DFT results

1. Na<sub>2</sub>ClBr (R-3m, rhombohedral): HSE06 calculated energy band gap 5.47 eV
2. LaOsSi3 (I4mm), on the lattice of LaFeSi3: mBEEF N(E) within ~0.2 eV of E<sub>F</sub> 0.344 states/eV per atom
3. BeHg<sub>3</sub>S<sub>4</sub> (P-43m, cubic): PET-MAD-S 1.6 (machine-learned potential) formation energy per atom -0.46 eV/atom
4. Sc<sub>2</sub>VPO<sub>8</sub> (I-4m2, tetragonal): rSCAN calculated energy band gap 3.13 eV [experiment: ScV0.5P0.5O4 (alloy, I41/amd): band gap 3.46 eV (295 K, diffuse reflectance)]
5. MgHgSi<sub>2</sub>Sb<sub>4</sub> (I-4, tetragonal): GGA-PBEsol formation energy per atom 0.06 eV/atom
6. Ba2SnGe (Amm2), +2.25% biaxial strain in the (001) plane, other dimensions held: GGA-PBEsol frequency of the lowest Γ-point optical mode (negative values denote imaginary frequencies) 61.58 cm^-1
7. MgZnSSe (Pmm2), +2% biaxial strain in the (001) plane: GGA-PBEsol calculated E<sub>g</sub>^dir 1.949 eV
8. Mg<sub>3</sub>ZnSTe<sub>3</sub> (R3m, rhombohedral): TM average volume per atom 28.9 Å³ per atom